Calculated properties

Task: estimate the non-SCC DFTB+LJ (tight binding) result for C22H16N2 (space group P21/c) (under 1 GPa).
Answer: calculated bandgap 2.82 eV

Q: What does PBEsol give for BaZn2Bi2 (space group I4/mmm)?
A: The lowest q = 0 optical phonon frequency ν_opt (minus sign if imaginary) is 60.16 cm⁻¹.

Task: estimate the r2SCAN result for TiAuAl (space group P63/mmc) (+0.75% equibiaxial strain in (10-10)).
Answer: N(E) within ~0.2 eV of E_F 0.876 states/eV per atom, strain energy 1.364 meV per atom and average in-plane normal stress (+ tensile, − compressive) 1.741 GPa

Q: What does r2SCAN give for wurtzite HgTe (space group P63mc)?
A: The cell volume per atom is 35.6 Å³ per atom.
In experiments on HgTe (F-43m), the volume is 34.01 Å³/atom (diffraction).

Q: What does r2SCAN give for HP2-silicon disulfide (space group P21/c)?
A: The cell volume per atom is 22.7 Å³ per atom.
Experiment gives SiS2 (I-42d) a volume of 21.34 Å³/atom (diffraction).

Q: What does EAM (force field) give for TaPd (space group P4/nmm) (uniaxial strain ∥ [100]: +2%)?
A: The strain energy is 1.200 meV per atom and the σ (uniaxial, tension positive) is 1.181 GPa.

Q: What does r2SCAN+D3(BJ) give for C2H3AuClN (space group P21/m) (under 1 GPa)?
A: The length of lattice vector a is 3.781 Å, the lattice constant b is 6.013 Å, the unit cell dimension c is 9.041 Å, the crystallographic density D_x is 4.423 g cm⁻³, the mean nearest-neighbour distance is 1.358 Å and the minimum distance from Cl to its nearest neighbors is 2.282 Å.

Q: What does WC give for a nanosheet of titanium trichloride (+4% uniaxial strain along the shortest lattice vector, other dimensions fixed)?
A: The magnetization M is 0.25 Bohr magnetons per atom.

Task: estimate the N12-SX result for dimolybdenum nitride (space group P42/mnm) (lattice parameters set to V2N values).
Answer: N(E) within ~0.2 eV of E_F 0.347 states/eV per atom

Task: estimate the r2SCAN result for Ru6CoRh (space group Pm-3).
Answer: N(E) within ~0.2 eV of E_F 1.113 states/eV per atom, spin polarization near E_F -10.78 % and maximum local spin moment 1.778 Bohr magnetons

Task: estimate the PET-OMat-S (machine-learned potential) result for HfPd8 (space group I4/mmm) (+2% uniaxial strain along [001]).
Answer: cell volume per atom 15.7 Å³ per atom

Q: What does PBEsol give for V9Cr4 (space group R-3m)?
A: The heat of formation is 0.24 eV atom⁻¹.

Task: estimate the PBEsol+D3 result for ordered Ba0.25Ca0.75O (space group Cmmm) (remark: doubtful: it includes the strain energy of another functional's geometry).
Answer: heat of formation -2.86 eV atom⁻¹

Task: estimate the SOGGA result for Sr2SnO4 (space group I4/mmm) (at 15 GPa).
Answer: cell volume per atom 13.4 Å³ per atom

Q: What does r2SCAN give for RbGaBiH (space group P3m1)?
A: The bulk modulus B is 24 GPa.

Task: estimate the SevenNet-l3i5 (machine-learned potential) result for GdBiSO2 (space group Cm).
Answer: heat of formation -1.82 eV atom⁻¹

Task: estimate the HSE06 result for Li3CeSb2 (space group P-3m1) (strained +3.6% in shear between [11-20] and [1-100]).
Answer: calculated bandgap 0.24 eV

Task: estimate the r2SCAN result for Hf3InO (space group Cmcm).
Answer: heat of formation -1.21 eV atom⁻¹

Task: estimate the PBEsol result for V2Fe3Ni4 (space group C2/m) (remark: doubtful).
Answer: magnetization M 0.63 Bohr magnetons per atom

Task: estimate the LDA result for RbKNaSb (space group P63mc).
Answer: average electron effective mass 0.12 m_0

Q: What does PBEsol give for AuGaClBr3 (space group P1)?
A: The lowest q = 0 optical phonon frequency ν_opt (minus sign if imaginary) is 22.90 cm⁻¹, the ⟨ε_∞⟩ is 3.352 and the direction-averaged n(0) is 1.831.

Q: What does TASK give for SnZrBr6 (space group C2/m) (remark: doubtful)?
A: The directionally averaged hole effective mass (harmonic mean) is 0.459 m_0.

Q: What does MACE-MPA-0 (machine-learned potential) give for ordered PbS0.4Se0.2Te0.4 (space group I4mm) (+1.6% equibiaxial strain in (110))?
A: The strain energy is 3.699 meV per atom and the average in-plane normal stress (+ tensile, − compressive) is 1.106 GPa.

Task: estimate the LDA result for Cs2BeSi (space group Cmcm).
Answer: calculated min. direct gap 0.687 eV